{"compound": "GaInBP3", "space_group": "#186", "system": "-1% equibiaxial strain in (0001)", "method": "HSE06 hybrid DFT", "calculated band gap [eV]": 0.7}
{"compound": "RuHfZr4", "space_group": "#123", "method": "optB88-vdW", "calculated band gap [eV]": 0.0}
{"compound": "AlIn3P4", "space_group": "#160", "system": "under +1.5% shear between [11-20] and [0001]", "method": "DD-PBE0", "calculated band gap [eV]": 1.7, "expt.": "AlIn3P4 (alloy, P63mc): band gap 2.05 eV (nanostructure, 300 K, cathodoluminescence)"}
{"compound": "Cu5Au3", "space_group": "#65", "system": "+1.2% equibiaxial strain in (001)", "method": "HISS+SOC", "calculated band gap [eV]": 0.0}
{"compound": "GaInTiY", "space_group": "#216", "method": "rev-vdW-DF2", "remark": "not the ground state", "calculated band gap [eV]": 0.0}
{"compound": "GaPt2Si", "space_group": "#123", "method": "WC", "calculated band gap [eV]": 0.0}
{"compound": "YLaO3", "space_group": "#164", "system": "superlattice with a 2 + 2 repeat", "method": "HSE06 hybrid DFT", "calculated band gap [eV]": 5.5}
{"compound": "NaRbBr2", "space_group": "#166", "method": "r2SCAN0+SOC", "calculated band gap [eV]": 6.2}
{"compound": "InBa2O3Br", "space_group": "#129", "method": "PBEsol+D3(BJ)", "calculated band gap [eV]": 1.9}
{"compound": "PbSn3CaS5", "space_group": "#44", "method": "vdW-DF3-opt1", "calculated band gap [eV]": 0.3}
{"compound": "RhKSe2", "space_group": "#164", "system": "at the lattice parameters of KRhS2", "method": "HSE06 hybrid DFT", "calculated band gap [eV]": 1.9}
{"compound": "ZnInAsSe", "space_group": "R3m", "method": "HSE06 hybrid DFT", "calculated band gap [eV]": 0.9}
{"compound": "H6O2ICl", "space_group": "#160", "system": "-3% equibiaxial strain in (0001)", "method": "HSE12s", "calculated band gap [eV]": 5.6}
{"compound": "ZnCuEu2", "space_group": "#160", "method": "HSE06+D3(BJ)", "calculated band gap [eV]": 0.0}
{"compound": "Ir3TiO8", "space_group": "#148", "method": "PBEsol+DMFT", "calculated band gap [eV]": 0.0}
{"compound": "Mg3GeC2N6", "space_group": "C2/m", "method": "revPBE0", "calculated band gap [eV]": 4.3}